Simulation summary

Calculations on 4H-Ge [P6$_3$/mmc, #194] with r²SCAN yield a volume of 22.9 Å^3/atom. Experiment gives Ge (Fd-3m) a volume of 22.63 Å³/atom (298 K, diffraction). With MACE-MPA-0 (machine-learned potential), we obtain for monoclinic SnGe$_7$Si$_4$ [Cm, #8] a volume of 23.3 Å^3/atom. Calculations on trigonal ordered Mg$_{0.25}$Zn$_{0.75}$S$_{0.75}$Te$_{0.25}$ [P3m1, #156] with GGA-PBEsol yield a lattice parameter a of 3.970 Å, a lattice parameter c of 12.97 Å, a volumetric mass density of 4.169 g/cm^3, a mean nearest-neighbour (NN) spacing of 2.376 Å, a d$_{min}$(Zn–first shell) of 2.302 Å and a maximum first-shell bond length around zinc of 2.623 Å. With GGA-PBE, we obtain for hexagonal close-packed Lu (-2.25% uniaxial strain along [0001]) a lowest optical phonon frequency at Γ (imaginary shown as negative) of 72.99 cm⁻¹. With GW (G0W0 from PBE), we obtain for cubic HfPtSi (hafnium platinum silicide) [F$\bar{4}$3m, #216] (+2% biaxial strain in the (110) plane, other dimensions held) a calculated energy band gap of 1.42 eV. With r²SCAN, we obtain for orthorhombic RuWO$_5$ (ruthenium tungsten oxide) [Amm2, #38] (+2.25% biaxial strain in the (010) plane, other dimensions held) an average DOS within approximately ±0.2 eV of the Fermi level of 0.284 states/eV per atom, a strain energy E$_s$ of 21.83 meV atom⁻¹ and an average of the two in-plane principal stresses (tension taken as positive) of 11.80 GPa. With r2SCAN+rVV10, we obtain for rhombohedral Ge$_2$InSbTe$_5$ [R3m, #160] a calculated energy band gap of 0.00 eV. With GGA-PBEsol, we obtain for orthorhombic Mn-Fe-Pt-Ni compound MnFe$_2$Pt$_4$Ni$_5$ [Pmmm, #47] an average DOS within approximately ±0.4 eV of the Fermi level of 0.829 states/eV per atom, a spin polarization P close to the Fermi level of -30.13 % and a maximum atom-resolved spin moment of 3.479 Bohr magnetons. With GGA-PBEsol, we obtain for orthorhombic Mg$_3$FeF$_8$ (magnesium iron fluoride) [Cmmm, #65] (+3.6% shear strain between [010] and [100]) a maximum atom-resolved spin moment of 3.555 Bohr magnetons, a strain energy E$_s$ of 0.758 meV atom⁻¹ and a stress in shear of 0.665 GPa. With r²SCAN, we obtain for tetragonal Al$_7$As$_6$Sb [I$\bar{4}$m2, #119] (remark: doubtful) an orientationally averaged effective hole mass (harmonic average) of 0.323 m0. With PBE+D3, we obtain for trigonal GaCaSiH [P3m1, #156] a volume of 16.9 Å^3/atom. Experiment gives it a volume of 17.26 Å³/atom (diffraction). With LDA, we obtain for orthorhombic PbAg$_2$PBr [Cmmm, #65] (on the lattice of K2PbPBr) (remark: doubtful) an average DOS within approximately ±0.2 eV of the Fermi level of 0.482 states/eV per atom. With r²SCAN, we obtain for Pb2CGe [P-4m2] a volumetric mass density of 8.280 g/cm^3, a mean nearest-neighbour (NN) spacing of 2.471 Å, a lattice parameter a of 4.087 Å, a lattice parameter c of 5.991 Å and an average nearest-neighbor distance at the 2-coordinate Pb site of 2.400 Å. With GGA-PBEsol, we obtain for cubic PbHfO$_3$ (lead hafnium oxide) [Pm$\bar{3}$m, #221] (on the lattice of PbRuO3) (remark: doubtful) a lowest optical phonon frequency at Γ (imaginary shown as negative) of -155.9 cm⁻¹. Calculations on trigonal Cd$_6$SeTe$_5$ [P$\bar{3}$m1, #164] with GGA-PBE (remark: doubtful) yield an average DOS within approximately ±0.4 eV of the Fermi level of 0.296 states/eV per atom. Calculations on orthorhombic CuNaH$_2$S$_2$ [Pccm, #49] (+0.5% biaxial strain in the (010) plane) with r²SCAN yield a maximum first-shell bond length around sulfur of 1.353 Å. With GGA-PBE, we obtain for zinc-blende ZnS [F-43m] (-1.6% uniaxial strain along [001]) a lowest optical phonon frequency at Γ (imaginary shown as negative) of 262.1 cm⁻¹. Calculations on Nb3TaC3Si [P3m1] with LDA yield an average DOS within approximately ±0.4 eV of the Fermi level of 0.435 states/eV per atom. With PET-OMAD-S (machine-learned potential), we obtain for tetragonal NbZrSrBaO$_6$ [P4mm, #99] (-2.4% biaxial strain in the (100) plane) a strain energy E$_s$ of 20.24 meV atom⁻¹ and an average of the two in-plane principal stresses (tension taken as positive) of -10.26 GPa. Calculations on zinc-blende MgO with SevenNet-l3i5 (machine-learned potential) yield an E − E$_{rocksalt}$ of 105.8 meV atom⁻¹. With GGA-PBE, we obtain for simple cubic As a volume of 20.5 Å^3/atom. Measurements on As (R-3m) find a volume of 21.53 Å³/atom (diffraction). With LAK, we obtain for rhombohedral Ti-Rh compound TiRh [R$\bar{3}$m, #166] a volume of 15.9 Å^3/atom. As measured, TiRh (P4/mmm) has a volume of 14.60 Å³/atom (diffraction). With LAK, we obtain for orthorhombic ordered Hf$_{0.25}$Ti$_{0.75}$Si [Pmm2, #25] (remark: doubtful: it includes the strain energy of another functional's geometry) a formation enthalpy of -0.38 eV atom⁻¹. Calculations on trigonal ordered In$_{0.5}$Al$_{0.5}$P [P3m1, #156] (+1% biaxial strain in the (0001) plane) with GW (G0W0 from PBE) yield a calculated energy band gap of 1.87 eV. Experiment gives In0.5Al0.5P (zincblende random alloy, F-43m) a smallest direct gap of 2.6 eV (film, low-temperature optical absorption).